Simulation summary

Formula & Symmetry & Case & measured & Theory & Remark & Formation energy [eV/atom] \\
\hline
MgSnO2 & R-3m & - & - & PBE & - & -1.5 \\
PbSnO$_{3}$ & Amm2 & - & - & r2SCAN & doubtful: it includes the strain energy of another functional's geometry & -1.6 \\
Pb2ZrSnO6 & P4/mmm & - & - & rSCAN & doubtful: it includes the strain energy of another functional's geometry & -2.2 \\
K$_{6}$NBr$_{3}$ & Fm$\bar{3}$m & - & - & r²SCAN+D3(BJ) & doubtful: it includes the strain energy of another functional's geometry & -1.0 \\
Ti5Nb2N7 & C2/m & - & - & PET-OMAD-S (machine-learned potential) & - & -1.7 \\
Ti$_{2}$AlRuO$_{6}$ & R3 & - & - & PBEsol & doubtful: it includes the strain energy of another functional's geometry & -2.5 \\
NiSe & P6$_{3}$mc & - & NiSe (phase not stated): formation enthalpy = -14.1 kcal/mol (298 K) & SevenNet-l3i5 (machine-learned potential) & doubtful: it includes the strain energy of another functional's geometry & -0.3 \\
wurtzite InSb & P6$_{3}$mc & initial space group Cmc21 & InSb (F-43m): formation enthalpy = -30.5 kJ/mol & PBE+D4 & - & 0.0 \\